Calculations on Ga4SbP3 [P6_3mc] with BEEF-vdW yield a calculated band gap Eg of 0.5 eV.
With r2SCAN+SOC, we obtain for RuPt5Pd4 [P4/mmm] a calculated band gap Eg of 0.0 eV.
Calculations on the (001) TaNb2O6 surface [P4_2/mnm] (slab thickness = 4.4 Å) with HSE06 yield a calculated band gap Eg of 0.0 eV.
With HSE06, we obtain for a (110)-cut slab of Sr4Mg3 (slab thickness of about 9 Å) a calculated band gap Eg of 0.0 eV.
Calculations on a (100)-cut slab of HgZnS2 (thickness: approx. 10 Å, indexing: ordered cell) with HISS+SOC yield a calculated band gap Eg of 2.7 eV.
With HSE06, we obtain for the (001) Y4Ge2N surface [I4/mmm] (slab thickness = 7.5 Å) a calculated band gap Eg of 0.0 eV.
Calculations on HfTaW2Si2 [Fmm2] with AM05 yield a calculated band gap Eg of 0.0 eV.
With r2SCAN+rVV10, we obtain for a freestanding sheet of SnGeSb4Te8 [C2/m] (2 monolayers) a calculated band gap Eg of 0.5 eV.
With HSE12, we obtain for MgHg2S3 [Cmc2_1] a calculated band gap Eg of 2.0 eV.
With GGA-PBEsol, we obtain for the (010) Sc7Ge2Te2 surface [Imm2] (slab thickness = 20.6 Å) a calculated band gap Eg of 0.0 eV.
Calculations on BaTa2Se6 [C2/m] with HSE06 yield a calculated band gap Eg of 1.4 eV.
Calculations on the (010) Cu2CdSiS3Se surface [Cm] (slab thickness = 11.6 Å) with HISS yield a calculated band gap Eg of 2.9 eV.
With r2SCAN+SOC, we obtain for Cs2Ga3 [I4/mmm] (remark: doubtful: the gap is so narrow that the bands may be crossed or inverted) a calculated band gap Eg of 0.0 eV.
Calculations on the (100) NiAgZn4 surface [C2/m] (slab thickness = 17.2 Å) with OFR2 yield a calculated band gap Eg of 0.0 eV.
Calculations on AgF2H [R-3m] with HSE06@PBE yield a calculated band gap Eg of 3.6 eV.
Calculations on BaSrBi2O5 [Pnma] with r²SCAN yield a calculated band gap Eg of 2.7 eV.
With HSE06, we obtain for Cd3S2Se [Cc] a calculated band gap Eg of 2.0 eV.
Calculations on the (10-10) Cs2InBiI6 surface [R-3] (slab thickness = 7.7 Å) with HSE06 yield a calculated band gap Eg of 2.2 eV.
Calculations on RuRh3 [P6_3/mmc] with SG4 yield a calculated band gap Eg of 0.0 eV.
Calculations on the (100) tetragonal double perovskite strontium zinc tungstate surface (slab thickness = 11.1 Å) with vdW-DF3-opt1 yield a calculated band gap Eg of 2.7 eV.
With r²SCAN, we obtain for the (101) Zr4PtGa surface [P4/mcc] (slab thickness = 8.4 Å) a calculated band gap Eg of 0.0 eV.
With r2SCAN+D3(BJ)+SOC, we obtain for the (110) surface of Zr2Ta2Rh [I4/mmm] (7.0 Å film) a calculated band gap Eg of 0.0 eV.
With HSE06, we obtain for CaBiO2Br [P21/m] a calculated band gap Eg of 4.3 eV.
Calculations on MgAgBi [P4/nmm] with WC yield a calculated band gap Eg of 0.0 eV.
Calculations on ZnSnGeO5 [C2/c] with r2SCANh yield a calculated band gap Eg of 3.5 eV.
Calculations on Sb3AsSe6 [P2_1/m] with HISS yield a calculated band gap Eg of 0.5 eV.
Calculations on the (010) surface of PtGeTe [Pca21] (18.9 Å film) with HSE06 yield a calculated band gap Eg of 0.3 eV.
With HSE06, we obtain for the (010) CdGe2O5 surface [P-1] (slab thickness = 9.9 Å) a calculated band gap Eg of 3.3 eV.
With HSE06, we obtain for Tl2HSBr [P2_1/m] a calculated band gap Eg of 2.5 eV.
With HSE06, we obtain for CuAl2-type iron digermanide a calculated band gap Eg of 0.0 eV. As measured, it has a band gap of 0 eV (metallic, no gap).
Calculations on the (10-10) surface of MgZn5Se4Te2 [P31m] (18.5 Å film) with HISS yield a calculated band gap Eg of 3.0 eV.
With HSEsol, we obtain for the (100) ThCuPO surface [P4/nmm] (slab thickness = 7.7 Å) a calculated band gap Eg of 0.5 eV.